Computed values

Zr₂Rh in I4/mmm, no. 139 | DFT-r2SCAN | V/N: 19.3 A^3/atom
ordered In₂Te₀.₂₅Se₀.₂₅S₀.₅ in Pmm2, no. 25, SL with (m, n) = (2, 2) | DFT-r2SCAN | computed VBM–CBM gap: 0.00 eV
tantalum disulfide (TaS₂), two-dimensional structure, untwisted bilayer, S facing a hollow of the other layer | DFT (LDA) | density of electronic states g(E) within roughly 0.2 eV on either side of the Fermi level: 0.777 states/eV per atom
Zr₄RhCu in Cmmm, no. 65 | AM05 | density of electronic states g(E) within roughly 0.4 eV on either side of the Fermi level: 0.695 states/eV per atom
VCoSiGe in P2₁/m, no. 11, SL with (m, n) = (2, 2) | HISS | V/N: 12.5 A^3/atom
ordered Hf₀.₅Zr₀.₅In₃ in I4mm, no. 107, SL with (m, n) = (1, 1) | DFT-r2SCAN | V/N: 22.2 A^3/atom
MgMnSe₂ in P4/nmm, no. 129, SL with (m, n) = (4, 4) | DFT-PBEsol (remark: not the ground state) | density of electronic states g(E) within roughly 0.4 eV on either side of the Fermi level: 0.284 states/eV per atom | spin polarisation near the Fermi level: -5.01 % | highest spin moment of any atom: 4.253 μ_B
Mg2Ag2AsP in P4/nmm, 2 + 2 superlattice | r²SCAN+D3(BJ) | ΔE_f: -0.35 eV per atom
LaNiSnSi in Cmcm, no. 63 | revTPSS (remark: doubtful: it includes the strain energy of another functional's geometry) | ΔE_f: -0.81 eV per atom
CaPd₂SnSi in I4mm, no. 107 | AM05 | density of electronic states g(E) within roughly 0.4 eV on either side of the Fermi level: 0.512 states/eV per atom
ZrTiCo4 in F-43m | DFT-r2SCAN | V/N: 12.6 A^3/atom
Cu₂PdAuSn₂ in P4/nmm, no. 129, SL with (m, n) = (2, 2) | DFT-PBEsol | V/N: 17.0 A^3/atom
rock salt mercury telluride | PBEsol+SOC | density of electronic states g(E) within roughly 0.4 eV on either side of the Fermi level: 0.554 states/eV per atom
Ga₂Se₂Te in I4₁md, no. 109 | DFT-PBEsol | hole effective mass (harmonic mean over directions): 0.371 m0 | median energy of optical transitions: 4.516 eV
WCr₅ in Cmmm, no. 65 | SevenNet-0 (machine-learned potential) | Debye temperature from elastic constants: 275.3 K
Pd4TeS in P-6m2, 1 + 1 superlattice | r²SCAN+rVV10 | ΔE_f: -0.19 eV per atom
ordered Hf₀.₅Ti₀.₅Se₀.₅Te₁.₅ in Pm, no. 6 | PBEsol+DMFT | largest screened d-shell local moment in the paramagnetic phase: 0.109 μ_B | instantaneous d-shell moment (maximum over sites): 1.506 μ_B | mass enhancement m*/m: 1.116
ordered Mg₀.₇₅Zn₀.₂₅Se₀.₂₅S₀.₂₅Te₀.₅ in Pmm2, no. 25, SL with (m, n) = (1, 1) | PET-MAD-S 1.6 (machine-learned potential) | Debye temperature from elastic constants: 244.2 K
ordered Mg₀.₅Zn₀.₅S in P3m1, no. 156, SL with (m, n) = (3, 3) | DFT-HSE06 | ρ: 2.995 g/cc | mean NN distance: 2.384 Å | a: 3.921 Å | unit-cell edge length c: 19.21 Å | average distance between Zn and its 4 nearest neighbours: 2.376 Å | average distance between Mg and its 4 nearest neighbours: 2.427 Å
IrRhCo₈ in P2₁/m, no. 11, SL with (m, n) = (2, 2) | DFT-PBEsol | V/N: 11.2 A^3/atom
SrAsH in R3m, no. 160 | DFT-r2SCAN | electron band mass: 0.37 m0
FePtAuCu in I-4m2, no. 119 | DFT (LDA) | magnetic moment per atom: 0.86 μB/atom
HfSc₂Au in P4/mmm, no. 123 | DFT-r2SCAN | V/N: 21.3 A^3/atom
K₂Na₂PoTe in P4mm, no. 99, SL with (m, n) = (1, 1) | sX-LDA | median energy of optical transitions: 4.532 eV
Lu6Al2CO in P4/mmm, 2 + 2 superlattice | DFT-r2SCAN | density of electronic states g(E) within roughly 0.4 eV on either side of the Fermi level: 0.422 states/eV per atom
ordered CsCuS₀.₅Se₀.₅ in Amm2, no. 38 | AM05 (remark: doubtful: it includes the strain energy of another functional's geometry) | ΔE_f: -0.73 eV per atom
Fe₃Ru in P6₃/mmc, no. 194 | DFT-r2SCAN | V/N: 10.8 A^3/atom
Cs2Au2TeSe in C2/m, 2 + 2 superlattice | DFT-PBEsol | hole effective mass (harmonic mean over directions): 0.673 m0
Ca₂ZrPbO₆ in C2/m, no. 12 | HSE06+BSE | 589 nm refractive index with excitonic contributions included: 2.218
CuAu-type copper indium diselenide | DFT-r2SCAN | elastic constant C44: 32.21 GPa | ν_H: 0.333 | polycrystalline longitudinal elastic wave velocity v_l: 4.045 km s⁻¹ | aggregate shear-wave velocity V_S: 2.026 km s⁻¹ | Debye temperature from elastic constants: 232.7 K; vs expt.: CuInSe2 (I-42d): Poisson's ratio 0.35 (polycrystal, 295 K, from pulse-echo speeds of sound), transverse speed of sound 1.982 km/s (polycrystal, 295 K, ultrasonic pulse-echo), Debye temperature 243.7 K (polycrystal, from elastic constants, pulse-echo overlap sound velocities); CuInSe2 (diamond-like, I-42d): longitudinal speed of sound 3.77 km/s (literature experiment)
ordered Hf₀.₅Zr₀.₅O₂ in P2₁, no. 4, SL with (m, n) = (4, 4) | DFT-r2SCAN | electron band mass: 1.31 m0
ordered KAl₀.₅In₀.₅Sb in Cm, no. 8, SL with (m, n) = (1, 1) | DFT-PBEsol | electron band mass: 0.17 m0